DFT results

With OFR2, we obtain for Ti6CoAg [I4/mmm] a density of states within about 0.2 eV of the Fermi level of 1.089 states/eV per atom. With HSE06, we obtain for Mo2CrN [P63/mmc] a density of states within about 0.2 eV of the Fermi level of 0.287 states/eV per atom, a spin polarisation near the Fermi level of 54.55 % and a largest spin moment on one atom of 3.387 μB. Calculations on InZr3 [P63/mmc, #194] with PBEsol yield a density of states within about 0.2 eV of the Fermi level of 0.972 states/eV per atom. Calculations on AgNi3SbSn2 [Cm, #8] (under biaxial strain of +3% in the (100) plane) with r2SCAN yield a density of states within about 0.2 eV of the Fermi level of 0.431 states/eV per atom, an energy relative to the unstrained cell of 13.89 meV/atom and a mean in-plane stress, positive in tension of 4.105 GPa. With PBEsol, we obtain for Al2MoRh3 [P4/mmm, #123] (+0.75% [001] uniaxial strain) (remark: doubtful: the average over energy may be far from the value at the Fermi level itself, and can even change the other way) a density of states within about 0.2 eV of the Fermi level of 0.405 states/eV per atom. With PBEsol, we obtain for CsKGa2Pb2 [P4mm] (remark: doubtful: the k-mesh, or the interpolation on it, may be too coarse) a density of states within about 0.2 eV of the Fermi level of 0.289 states/eV per atom. Calculations on CHf2Sb [P63/mmc, #194] with r2SCAN yield a density of states within about 0.2 eV of the Fermi level of 0.442 states/eV per atom. With BEEF-vdW, we obtain for PtRu2W [Amm2, #38] a density of states within about 0.2 eV of the Fermi level of 0.831 states/eV per atom. Calculations on MoNi4 [I4/m] with LDA yield a density of states within about 0.2 eV of the Fermi level of 1.029 states/eV per atom. Calculations on Nb2Pd4InGa [Pmmm] (+4.5% shear strain between [001] and [100]) with GAM yield a density of states within about 0.2 eV of the Fermi level of 0.730 states/eV per atom, an energy relative to the unstrained cell of 11.97 meV/atom and a shear stress of 5.097 GPa. With optPBE-vdW, we obtain for AlGe3Ni4Y2 [P-4m2, #115] a density of states within about 0.2 eV of the Fermi level of 0.609 states/eV per atom. Calculations on In2NaNi2 [C2/m, #12] with PBEsol yield a density of states within about 0.2 eV of the Fermi level of 0.573 states/eV per atom, a shear modulus (Hill average) of 21.86 GPa, a Young's modulus (Hill average) of 58.45 GPa, a Poisson's ratio (Hill average) of 0.337, a longitudinal speed of sound in a polycrystal of 3.756 km/s and a transverse speed of sound in a polycrystal of 1.862 km/s. With MVS, we obtain for Ba2InP2 [Cmc21] (remark: doubtful) a density of states within about 0.2 eV of the Fermi level of 0.280 states/eV per atom. Calculations on GeNiTi [P-62m, #189] (under biaxial strain of -1.6% in the (10-10) plane) with r2SCAN yield a density of states within about 0.2 eV of the Fermi level of 0.556 states/eV per atom, an energy relative to the unstrained cell of 6.365 meV/atom and a mean in-plane stress, positive in tension of -4.700 GPa. Calculations on Al5InRb4 [Imm2, #44] (under biaxial strain of +2% in the (001) plane) with PBEsol yield a density of states within about 0.2 eV of the Fermi level of 0.097 states/eV per atom, an energy relative to the unstrained cell of 4.173 meV/atom and a mean in-plane stress, positive in tension of 1.003 GPa. With HSE12s, we obtain for BaSb2Zn [P4/nmm, #129] (under biaxial strain of +2.4% in the (001) plane) (remark: doubtful) a density of states within about 0.2 eV of the Fermi level of 0.121 states/eV per atom. Calculations on CoGeMn [P63/mmc, #194] with v2-sregTM yield a density of states within about 0.2 eV of the Fermi level of 0.686 states/eV per atom, a spin polarisation near the Fermi level of -8.43 % and a largest spin moment on one atom of 2.692 μB. Experimentally, it has an ordered moment of 2.4 μB (hexagonal Ni2In-type, for Mn, NMR). With LAK, we obtain for Al2As3In2P [Cmmm, #65] (at p = 8 GPa) a density of states within about 0.2 eV of the Fermi level of 0.406 states/eV per atom. Calculations on Co4IrZr [F-43m, #216] (+1.5% [001] uniaxial strain) with BLYP yield a density of states within about 0.2 eV of the Fermi level of 1.262 states/eV per atom, a spin polarisation near the Fermi level of -64.89 % and a largest spin moment on one atom of 1.428 μB. Calculations on Ge2Ni2PdTi [P-6m2, #187] with HSE06 yield a density of states within about 0.2 eV of the Fermi level of 0.436 states/eV per atom. With rMS-RPBEl, we obtain for Hf2Mo [C2/m, #12] a density of states within about 0.2 eV of the Fermi level of 0.874 states/eV per atom. Calculations on BaPb6Pt2Sr [Amm2, #38] (using the BaSrPt2Sn6 cell parameters) with TM yield a density of states within about 0.2 eV of the Fermi level of 0.380 states/eV per atom. With r2SCAN, we obtain for CoFe4In2 [R-3m, #166] (-1.5% [0001] uniaxial strain) a density of states within about 0.2 eV of the Fermi level of 0.569 states/eV per atom, a spin polarisation near the Fermi level of -39.97 % and a largest spin moment on one atom of 2.712 μB. Calculations on CoHf3SSeTi3 [P-6, #174] with TM yield a density of states within about 0.2 eV of the Fermi level of 0.608 states/eV per atom. With TM, we obtain for CrCu3 [Pmmn, #59] (remark: not the ground state) a density of states within about 0.2 eV of the Fermi level of 0.671 states/eV per atom, a spin polarisation near the Fermi level of 25.25 % and a largest spin moment on one atom of 3.146 μB. Calculations on In3Te2 [R-3m] (at 3 GPa) with TASK yield a density of states within about 0.2 eV of the Fermi level of 0.264 states/eV per atom. Calculations on LaP2Pt2Sr [P-3m1, #164] (under biaxial strain of +2% in the (0001) plane) with PBEsol yield a density of states within about 0.2 eV of the Fermi level of 0.255 states/eV per atom, an energy relative to the unstrained cell of 13.90 meV/atom and a mean in-plane stress, positive in tension of 5.197 GPa. With BEEF-vdW, we obtain for Ge5Si4C [Imm2] (at 2.5 GPa) a density of states within about 0.2 eV of the Fermi level of 0.048 states/eV per atom. With optB86b-vdW, we obtain for Rh3Zn2 [R-3m, #166] a density of states within about 0.2 eV of the Fermi level of 1.038 states/eV per atom. Calculations on CFe2Ge2LaY [Cm, #8] with r2SCAN yield a density of states within about 0.2 eV of the Fermi level of 0.500 states/eV per atom. With WC, we obtain for Hf7In [Cmmm, #65] (at p = 3 GPa) a density of states within about 0.2 eV of the Fermi level of 1.113 states/eV per atom. With PBEsol, we obtain for AuCaGa6 [P4/mmm, #123] (under biaxial strain of -3% in the (001) plane) (remark: doubtful: the k-mesh, or the interpolation on it, may be too coarse) a density of states within about 0.2 eV of the Fermi level of 0.244 states/eV per atom.